Benchmark for C6H4N2O2S (P21/c)

Volume
- calculated, r2SCAN+rVV10: 11.34 Å³/atom
- expt.: 11.74 Å³/atom (100 K, diffraction)